Calculated properties

compound	space group	case	experimental value	theory	result
Be2BAsSeS	P3m1	-	-	r2SCAN meta-GGA	V/N 15.1 Å3/atom
Tl2GeS4	P21/c	-	-	r2SCAN meta-GGA	electronic part of the relative permittivity at the r²SCAN level 6.49
TaCoSi	F-43m	temperature: 300, bands: hse06, carriers: holes, doping: 19	-	phonons at Γ and the response to a field (r2SCAN)	static relative permittivity supplied to AMSET 27.4; effective polar optical phonon energy 45 meV
CsLi11B2P2(PO4)4	Imm2	-	-	HSE06 hybrid DFT	computed band gap 0.55 eV
Ca2N (dicalcium nitride)	R-3m	-	plasma energy 2.78 eV (Drude-Lorentz fit to reflectivity)	DFT (PBEsol)	electrical resistivity due to phonon scattering at 300 K along the least resistive direction 7.57 μΩ cm; resistivity anisotropy ρ_max/ρ_min 15.76; ρ_ph(77 K) from Ziman's resistivity formula 0.98 μΩ cm; temperature coefficient of the phonon-limited resistivity at 300 K 0.409 % per K; Drude scattering time τ at 300 K 61.5 fs; Drude plasma frequency ω_p from PBEsol 2.69 eV
Cs3NaPd2C4	Cm	-	-	r2SCAN meta-GGA	magnetization M 0.00 μB/atom
TiSiTe	P4/nmm	-	-	r2SCAN+D4	compression modulus 51 GPa
MgAl2GeO6	R3	-	-	r2SCAN+U	V/N 9.0 Å3/atom
Na6Lu8O12(O2)3	P21/c	-	-	r2SCAN meta-GGA	magnetization M 0.00 μB/atom
Sc2CuSi3	P-6m2	-	-	r2SCAN meta-GGA	magnetization M 0.00 μB/atom
CdAs2 (cadmium diarsenide)	P41212	temperature: 300, bands: hse06, carriers: holes, doping: 19	-	AMSET without the carriers' screening of phonons (r2SCAN's bands fitted to HSE06's, with spin-orbit coupling)	Seebeck coefficient calculated with AMSET at 300 K and a hole concentration of 10¹⁹ cm⁻³ 376 μV K⁻¹; AMSET power factor S²σ at optimal hole doping at 300 K 18.9 μW/(cm K²); maximum p-type power factor along the best axis at 300 K from AMSET 25.6 μW/(cm K²); AMSET peak σS² along the most favorable axis divided by σS² along the least favorable axis at equal p-type doping and 300 K 1.7; p-type zT_max at 300 K for an assumed κ_lat 0.46
HfFe6Sn6	P6/mmm	-	-	r2SCAN meta-GGA	maximum atomic magnetic moment μ_max 2.70 μB; net magnetization 0.00 T; magnitude of the spin polarization at the Fermi level 0.00 %; energy of the lowest non-ferromagnetic order relative to the ferromagnetic state -10 meV per magnetic atom
Cs2Cu2GeSe4	Fddd	temperature: 300	-	Boltzmann equation in PET-MAD, on a structure that the potential relaxed and DFT didn't	wave-like tunneling fraction of κ_L at 300 K from the Boltzmann transport equation with a machine learning potential 22.52 %; fraction of the scattering of heat-carrying phonons arising from four-phonon (4ph) processes at 300 K in a Boltzmann transport calculation with a machine learning interatomic potential (MLIP) 11.7 %; cutoff MFP giving half of the total lattice thermal conductivity at 300 K by the BTE with a machine-learned force field 6.4 nm; lattice contribution to the a-axis thermal conductivity at 300 K (MLFF + BTE) 0.71 W/m-K; lattice contribution to the thermal conductivity along b at 300 K (Boltzmann transport, ML interatomic potential) 0.32 W/m-K; lattice thermal conductivity along [001] at 300 K obtained by solving the BTE with MLIP force constants 0.35 W/m-K
Zr7Fe22	Fm-3m	-	-	r2SCAN meta-GGA	computed band gap 0.00 eV
AcCoC2	P41	-	-	r2SCAN+rVV10	compression modulus 145 GPa
scheelite-type barium molybdate	-	-	-	DD-r2SCANH with spin-orbit coupling	E_g^dir − E_g (DD-r2SCANH) 0.00 eV
Pd4Au3In	I4/mmm	-	-	r2SCAN meta-GGA	G 45 GPa; elastic modulus (E) 124 GPa
Ge11S14	Amm2	-	-	r2SCAN+D4	ρ 3.32 g/cm³; decomposition energy (negative if stable) 31 meV per atom
AgAuAs2Te2	Cc	-	-	HSE06 hybrid DFT	computed smallest direct band-gap energy E_g,dir 1.00 eV
ordered Ga0.5Al0.5P	P-4m2	-	-	G₀W₀@r2SCAN (with r2SCAN's spin-orbit coupling added)	computed direct QP gap (G₀W₀+SOC) 2.55 eV; computed E_g,dir − E_g (G0W0+SOC) 0.09 eV
Sc2(CN2)3 (scandium carbodiimide)	R-3c	-	-	HSE06 hybrid DFT	V/N 13.6 Å3/atom
Cu3GaS4	P2221	-	-	r2SCAN meta-GGA	ρ 4.50 g/cm³; decomposition energy (negative if stable) 11 meV per atom; E_coh per atom 3.80 eV/atom; DOS at E_F 0.56 per eV per atom
Ni5Si3	Amm2	-	-	r2SCAN meta-GGA	ρ 6.70 g/cm³; decomposition energy (negative if stable) 113 meV per atom; E_coh per atom 5.06 eV/atom; DOS at E_F 0.45 per eV per atom
Sr2MgH4F2	I4/mmm	-	-	G₀W₀@r2SCAN	fast impact-ionisation onset E_onset (electrons, G0W0) 9.1 eV; computed G0W0 band gap used for the impact ionization rates 2.50 eV; G0W0 onset of fast hole-initiated impact ionisation 16.5 eV; electron lifetime τ(E_c + 15 eV) from G_0W_0 1.09 fs
Na4Ag3Al10Si4	Cmmm	-	-	r2SCAN meta-GGA	enthalpy of formation -0.03 eV/atom
ordered InAs0.5P0.5	Pmn21	-	-	HSE06 hybrid DFT	V/N 27.0 Å3/atom
PbBi3Sb6	R3m	-	-	r2SCAN+rVV10	compression modulus 36 GPa
K4GeTe4	P-43n	-	-	r2SCAN+rVV10	magnetization M 0.00 μB/atom
LaSnBi	Cmcm	spin-orbit: if heavy	-	Ziman's formula (on r2SCAN's electron-phonon coupling, with PBEsol's spin-orbit correction)	d ln ρ_e-ph/dT at T = 300 K (r2SCAN, SOC-corrected where applicable) 0.343 % per K
W3Ge	Pm-3n	(221) surface	-	r2SCAN meta-GGA	E_vac − E_F 4.32 eV
MnBe3	Pm-3m	-	-	DFT (PBEsol)	maximum atomic magnetic moment μ_max 0.97 μB; net magnetization 0.31 T; magnitude of the spin polarization at the Fermi level 46 %; energy of the lowest non-ferromagnetic order relative to the ferromagnetic state 7 meV per magnetic atom
Cu2Be13Te14(170) surface	P2221	-	-	r2SCAN+rVV10	surface formation energy 0.55 J m-2